| formula | symmetry | case | functional | volume [Å³/atom] | observed |
|---|---|---|---|---|---|
| alpha-LiAlO2 | R-3m | +1.2% biaxial strain in the (0001) plane | DFT (PBE) | 8.4 | unstrained LiAlO2 (P41212): volume 10.52 Å³/atom (diffraction) |